Computed values

r²SCAN run on Ca2SeTe(11-20) surface (space group R3m), 4.7 Å slab finished: EA = 2.6 eV
GGA-PBE run on delafossite CuInO2 (space group R-3m), (11-20) surface, 6.7 Å film finished: surface formation energy = 0.8 J m⁻²
revPBE run on MnVN2(11-20) surface (space group R-3m), 7.2 Å slab (remark: doubtful: it includes the strain energy of another functional's geometry) finished: surface formation energy = 1.4 J m⁻²
B3LYP run on Na2AgCuI4 (space group P-42m) (remark: doubtful: it includes the strain energy of another functional's geometry) finished: mixing enthalpy with respect to P-43m Na3CuI4 and P-43m Ag3CuI4 = 1.893 meV per atom
HSE06@PBE run on SnO2 (space group P63mc) finished: calculated energy gap = 3.4 eV [experiment: SnO2 (rutile, P42/mnm): band gap = 3.8 eV (powder, UV-vis-NIR diffuse reflectance)]
GGA-PBEsol run on hcp Os finished: calculated energy gap = 0.0 eV [experiment: band gap = 0 eV (a metal, no gap)]
GGA-PBEsol run on IrAl3 (space group Pm-3m), Mn substituting for Ir, site fraction 1/8 finished: density of electronic states g(E) within roughly 0.4 eV on either side of the Fermi level = 0.347 states/eV per atom, spin polarization near EF = -14.77 %, total spin magnetic moment of the cell = 1.882 μB, largest single-site spin moment (m_max) = 2.031 μB
r²SCAN run on NbW3 (space group Cmmm) finished: calculated energy gap = 0.0 eV
MACE-MPA-0 (machine-learned potential) run on Au3CuSn4 (space group P-3m1), (10-10) surface, 3.7 Å film finished: surface formation energy = 0.4 J m⁻²
GFN1-xTB (tight binding) run on NbMoS2Se2 (space group P-6m2) finished: density of electronic states g(E) within roughly 0.4 eV on either side of the Fermi level = 0.601 states/eV per atom
SevenNet-l3i5+D3(BJ) (machine-learned potential) run on AsSbSTe2 (space group C2/m) finished: formation energy = -0.1 eV atom⁻¹
BLYP run on YInAl10N12 (space group P-1) (remark: doubtful: it includes the strain energy of another functional's geometry) finished: mixing enthalpy with respect to C2/m YAl5N6 and C2/m InAl5N6 = -6.028 meV per atom
r²SCAN+rVV10 run on WPSb (space group Cmc21), (010) surface, 6.0 Å film (remark: doubtful: the gap is so narrow that the bands may be crossed or inverted) finished: calculated minimum vertical band gap = 0.490 eV
PET-OMAD-S (machine-learned potential) run on Ga7As4Sb3 (space group R3) finished: elastic constant C44 = 29.95 GPa, Poisson's ratio νH in the Hill approximation = 0.245, HV (empirical estimate) = 5.149 GPa, longitudinal sound velocity vl (polycrystalline) = 4.298 km/s, speed of sound (shear waves, polycrystal) = 2.498 km/s, Debye temperature from elastic wave velocities = 282.1 K
LDA run on CsKH2F4 (space group I422) finished: crystal density = 3.518 g/cm³, average nearest-neighbor distance = 1.570 Å, unit cell dimension a = 5.759 Å, c-axis length = 7.117 Å, mean interatomic distance between cesium and its 8 nearest neighbouring atoms = 2.847 Å, mean interatomic distance between potassium and its 8 nearest neighbouring atoms = 2.847 Å
LDA run on BiSb3Se2Te4, two-dimensional crystal (remark: doubtful: it includes the strain energy of another functional's geometry) finished: formation energy = -0.1 eV atom⁻¹